Simulation summary

hybrid DFT (HSE06) gives a sheet of PbZnTe2 (P63mc) (1 layer) a computed electronic band gap of 2.08 eV. DFT (r2SCAN) predicts that a (0001) film of TaCo3 (about 10 Å thick, with Al for the outermost Co) has a computed electronic band gap of 0.00 eV. HSE06@PBE predicts that an ultrathin sheet of MoWSe₄ (Pm, No. 6) (2 layers) has a computed electronic band gap of 1.68 eV. Measurements on Mo0.5W0.5Se2 (monolayer, P63/mmc) find an optical gap of 1.57 eV (monolayer, 300 K, photoluminescence). DFT-PBE gives hexagonal zirconium monoxide a computed electronic band gap of 0.00 eV. DFT (r2SCAN) predicts that the (010) surface of AlNbO4 (Cmmm) (13.2 Å film) has a computed electronic band gap of 2.06 eV. HSE03 gives 2H-tin disulfide (P3̄m1, No. 164) a computed electronic band gap of 1.90 eV. In the lab, SnS2 (P-3m1) shows a band gap of 2.22 eV (CdI2 type, single crystal, 300 K, indirect, allowed transitions, optical absorption). TPSS gives an ultrathin sheet of hafnium diselenide (HfSe₂) a computed electronic band gap of 0.56 eV. DFT (r2SCAN) predicts that a CuPtCo(112̄0) slab (P3m1, No. 156) (6.6 Å film) has a computed electronic band gap of 0.00 eV. HSE06@PBE gives a (100)-oriented surface of gallium niobate (GaNbO₄) (C2/m, No. 12) (17.9 Å film) a computed electronic band gap of 5.37 eV. DFT-PBE predicts that a (101̄0) surface slab of boron phosphide (BP) (about 8 Å thick, with In for the outermost B) has a computed electronic band gap of 0.00 eV. DFT-PBE predicts that the (100) surface of TaNbN2 (Amm2) (13.3 Å film) has a computed electronic band gap of 0.00 eV. HSE06@PBE predicts that a MgCd₂SeTe₂(112̄0) slab (P3m1, No. 156) (4.5 Å film) has a computed electronic band gap of 2.89 eV.